Simulation summary

Formula	Symmetry	Theory	Remark	E_f [eV atom⁻¹]	measured
Ga₅TiV	Pmc2₁	PW91	doubtful: it includes the strain energy of another functional's geometry	-0.29	-
LaRhSn₃	I4mm	rev-vdW-DF2	-	-0.53	-
KCu3O2	R-3m	PBEsol	-	-0.61	-
Ba₃O₉Ti₂Zr	Cmmm	r2SCAN	-	-3.51	-
AlGa₅Sb₆	Pm	PBEsol	-	-0.12	-
Hf3Ti2Si3	P63/mcm	PET-OMAD-S (machine-learned potential)	-	-0.87	-
platinum diantimonide	P-3m1	r2SCAN+D3(BJ)	-	-0.36	PtSb2 (Pa-3): formation enthalpy -161 kJ/mol (at 298 K, by direct synthesis calorimetry)
Ir₃Ru₄	R-3m	LDA	doubtful: it includes the strain energy of another functional's geometry	0.01	-
LiZn3SbO6	R-3c	PBEsol	-	-1.47	-
As₄GaIn₃	R3m	r2SCAN+D4	doubtful: it includes the strain energy of another functional's geometry	-0.37	-
GaInO₃	Cm	PBEsol	-	-1.73	-
Cu₄Dy₉Mn₅	Pmmm	PBE	-	0.03	-
YHfCu2Si4	P4mm	LDA	doubtful: it includes the strain energy of another functional's geometry	-0.51	-
strontium nitride chloride	R-3m	PBE+D4	-	-1.54	-
Br₂Cu₂O	Pmmm	rev-vdW-DF2	-	-0.36	-
F₂Ni₂O₅Sr₃	I4/mmm	PBE+U	-	-2.50	-